DFT results

## cubic AlV₂O₄, starting from the Imma phase
r2SCAN+rVV10 results
remark: not the ground state
volume: 10.1 Å³/atom
lab value: volume 9.82 Å³/atom (diffraction)

## La₂FeTiS₆ in Fm3̄m, #225
SevenNet-0 (machine-learned potential) results
volume: 19.2 Å³/atom

## SbNbS₄ in P6̄m2, #187
PBE+D3(BJ) results
volume: 20.2 Å³/atom

## Co2OS in P-6m2
r²SCAN results
volume: 10.2 Å³/atom

## PHF2 in P212121
r2SCAN+D3(BJ) results
volume: 12.2 Å³/atom

## Pb₄SSeTe₂ in R3m, #160, +3% (0001) biaxial strain
DFT-LDA results
volume: 29.8 Å³/atom

## SnGe₇ in R3m, #160, +3% (0001) biaxial strain
MACE-MPA-0 (machine-learned potential) results
volume: 25.8 Å³/atom

## Sr₃Zr₂SnO₉ in P4/mmm, #123
TPSS results
volume: 14.2 Å³/atom

## perovskite CsCdF₃
GGA-PBEsol results
volume: 17.7 Å³/atom

## Al₅P₂As₂Sb in Imm2, #44
DFT-LDA results
volume: 22.5 Å³/atom

## Cd₃MgS₂Se₂ in Cmm2, #35
GGA-PBEsol results
volume: 25.8 Å³/atom

## ZrSi3O8 in C2, at 9 GPa
MACE-MPA-0 (machine-learned potential) results
volume: 10.0 Å³/atom

## K₂CdSe₂O₆ in R3̄m, #166
PET-MAD-S 1.6 (machine-learned potential) results
volume: 16.1 Å³/atom
lab value: volume 16.14 Å³/atom (298 K, diffraction)

## In4Se3S in P3m1
PBEsol+D3 results
volume: 27.3 Å³/atom

## La₂SnN₂S₂ in P6̄m2, #187, under an applied pressure of 3 GPa
revPBE+D3(BJ) results
volume: 19.8 Å³/atom

## Nb₇Co₆ mu phase, -0.75% (0001) biaxial strain
PET-OMat-S (machine-learned potential) results
volume: 14.3 Å³/atom

## WTi3C4 in R-3m, +2% biaxial strain in the (0001) plane
GGA-PBEsol results
volume: 10.2 Å³/atom

## rock-salt YN
GGA-PBE results
volume: 14.7 Å³/atom
lab value: volume 14.65 Å³/atom (diffraction)

## CsInCl₄ in P4₂/nmc, #137, under an applied pressure of 8 GPa
SevenNet-l3i5+D3(BJ) (machine-learned potential) results
volume: 27.4 Å³/atom

## Mn2CoPd in P4/mmm
r²SCAN results
volume: 13.4 Å³/atom

## Sr2AlBiO6 in Fm-3m, at 9 GPa
r²SCAN results
volume: 11.9 Å³/atom

## Ag₃CuIn₄ in Pmm2, #25
GGA-PBE results
volume: 21.3 Å³/atom

## rock-salt NaBr, uniaxial [001] strain of +3%
PBEsol+D3(BJ) results
volume: 25.1 Å³/atom
lab value: unstrained NaBr (Fm-3m): volume 26.64 Å³/atom (diffraction)

## LaCl₃ in Fm3̄m, #225
SevenNet-0 (machine-learned potential) results
volume: 22.4 Å³/atom